DFT results

AlB2-type holmium diboride by BLYP -> volume 12.3 Å³/atom; vs experiment: volume = 11.85 Å³/atom (diffraction)
half-Heusler TiCoSb (space group F-43m) by r2SCAN+D3 -> isotropic shear modulus 88.4 GPa, isotropic Young's modulus 224 GPa, isotropic Poisson's ratio 0.267, elastic constant C11 301 GPa, elastic constant C12 90.3 GPa, elastic constant C13 90.3 GPa; vs experiment: Young's modulus = 196 GPa (half-Heusler, polycrystal, spark plasma sintered, PEM)
tetragonal cerium dicarbide by r2SCAN0 -> lattice constant a 3.892 Å, lattice constant c 6.466 Å; vs experiment: a = 3.875 Å (5 K, neutron powder diffraction)
D03 Fe3Ga (space group Fm-3m) by revPBE+D3 -> volume 11.5 Å³/atom; vs experiment: Fe3Ga (Pm-3m): volume = 12.45 Å³/atom (diffraction)
LiGdF$_4$ (gadolinium lithium fluoride) (space group I4$_1$/a) by r2SCAN+D3 -> volume 12.2 Å³/atom
zinc blende indium(III) antimonide (space group F$\bar{4}$3m) by vdW-DF-cx -> longitudinal speed of sound 3.47 km/s, transverse speed of sound 1.87 km/s, Debye temperature 189 K; vs experiment: longitudinal speed of sound = 3.59 km/s (293 K), transverse speed of sound = 1.91 km/s (293 K), Debye temperature = 200 K (calorimetric, limit at 0 K)
HgIn$_2$Se$_4$ (mercury indium selenide) (space group I$\bar{4}$) by vdW-DF2 -> volume 32.8 Å³/atom; vs experiment: volume = 28.00 Å³/atom (diffraction)
L21 Ni$_2$MnGa by vdW-DF-cx -> spin moment of Ni 0.37 μB, spin moment of Mn 3.25 μB; vs experiment: ordered moment = 0.24 μB (L2_1, for Ni, extrapolated to 0 K, polarised neutron scattering), ordered moment = 2.27 μB (for Mn, 230 K, Mn on Mn site)